DFT results

When hexagonal gallium(III) sulfide is calculated with r²SCAN, the atomic volume is 22.0 Å³ per atom. As measured, Ga2S3 (Cc) has a volume of 21.34 Å³/atom (294 K, diffraction).
We ran r²SCAN on a (1 0 -2)-oriented surface of Ag<sub>5</sub>Au<sub>4</sub>Zn<sub>2</sub> [P2/m] and found that its vacuum work function is 4.32 eV.
We ran linear response in r²SCAN on Li2BaMg10 [Fmmm] and found that its electron-phonon coupling constant λ is 0.39.
We ran the Boltzmann equation for a metal (on r²SCAN's electron-phonon coupling, with PBEsol's spin-orbit correction) on HfZr [P-6m2] and found that its electronic mean free path ℓ at room temperature from r²SCAN, with any spin–orbit coupling correction included is 4.5 nm, its phonon-limited electrical resistivity at room temperature (r2SCAN, including any spin-orbit correction) is 39.73 μΩ cm, its r2SCAN resistivity of a square wire of width 8 nm at room temperature, including any spin-orbit correction is 54.6 μΩ cm, its Drude scattering time τ at room temperature is 8.4 fs, its ρ<sub>max</sub>/ρ<sub>min</sub> over directions (r2SCAN, SOC-corrected where applicable) is 1.18 and its ρ<sub>ph</sub>(300 K) along the best-conducting direction (r2SCAN, SOC-corrected where applicable) is 37.71 μΩ cm.
When Y3Ru [Pnma] is calculated with GGA-PBEsol, the net spin moment is 0.00 μ_B/atom.
When KInTe<sub>2</sub> [I4/mcm] is calculated with Boltzmann equation in the hybrid HSE06, the proportion of lattice thermal conductivity due to interband phonon tunnelling at room temperature (Boltzmann transport, HSE06) is 5.77 %, the max/min LTC anisotropy at room temperature (DFT-HSE06 + BTE) is 4.11, the HSE06-BTE phonon thermal conductivity at room temperature, minimised over all directions is 0.56 W/mK, the avg. phonon linewidth/frequency (300 K, BTE, HSE06) is 3.50 %, the direction-averaged lattice thermal conductivity κ<sub>lat</sub> at room temperature from the HSE06 phonon BTE is 1.14 W/mK and the average lattice thermal conductivity at room temperature for a grain size of 20 nm (HSE06) is 0.673 W/mK.
We ran HSE06 with independent particles, at long wavelengths on orthorhombic lanthanum borate and found that its Δn(ω→0) (IPA on HSE06 bands) is 0.066 and its independent-particle refractive index n(λ → ∞) from the HSE06 band structure is 1.81. Experiment gives LaBO3 (Pnma) a refractive index of 1.877 (powder, at 589 nm, middle principal value, grain immersion in white light).
We ran r²SCAN on a (0 1 0)-oriented surface of Ba<sub>2</sub>CuGeSi<sub>2</sub> [Fmmm] and found that its E<sub>surf</sub> is 0.94 J/m².
When a (1 1 -1)-oriented surface of AgHgSbSe<sub>2</sub> [P2<sub>1</sub>/m] is calculated with r²SCAN+rVV10 (remark: perhaps lowered by a distortion), the E<sub>surf</sub> is 0.30 J/m².
When Cu<sub>2</sub>CdSiS<sub>4</sub> [I-42m] is calculated with HSE, the computed band gap E<sub>g</sub> is 2.31 eV. Experimentally, Cu2CdSiS4 (wurtz-stannite, Pmn21) has a band gap of 2.45 eV (300 K, indirect).
When Ca<sub>2</sub>ZrO<sub>4</sub> [Pbam] is calculated with HSE, the BTE-calculated a-axis lattice thermal conductivity κ<sub>L</sub> at room temperature at the HSE06 level is 6.26 W/mK, the κ<sub>L</sub> along b at room temperature (BTE, HSE06) is 6.03 W/mK, the κ<sub>L</sub>,c (300 K, BTE, HSE06) is 12.89 W/mK, the phonon MFP at 50% of cumulative κ<sub>L</sub> at room temperature from the HSE06 Boltzmann transport equation is 22.2 nm, the direction-averaged LTC in the isotopically pure limit at room temperature (phonon BTE at the HSE06 level) is 8.48 W/mK and the four-phonon scattering rate normalized to the total rate for heat-carrying phonons at room temperature (BTE at the HSE06 level) is 6.4 %.
When a (2 3 0)-oriented surface of ordered In<sub>0.25</sub>Ga<sub>0.75</sub>N [Pmn2<sub>1</sub>] is calculated with r²SCAN, the E<sub>surf</sub> is 1.79 J/m².
When Ba<sub>2</sub>MnO<sub>3</sub> [C2/c] is calculated with r²SCAN, the G is 40 GPa and the Young modulus is 103 GPa.
When BiScO<sub>4</sub> [P2/c] is calculated with HSE, the computed min. direct gap is 2.82 eV, the mass density is 7.04 g/cm^3 and the energy relative to competing phases is 54 meV/atom.
When Ag<sub>2</sub>GeS<sub>3</sub> [Cmc2<sub>1</sub>] is calculated with r²SCAN+rVV10, the atomic volume is 21.9 Å³ per atom. Experimentally, Ag2GeS3 (Cmc21) has a volume of 22.06 Å³/atom (diffraction).
We ran r²SCAN0 on BiAl(BO3)2 [#5] and found that its computed min. direct gap is 7.24 eV, its mass density is 4.41 g/cm^3 and its energy relative to competing phases is 24 meV/atom.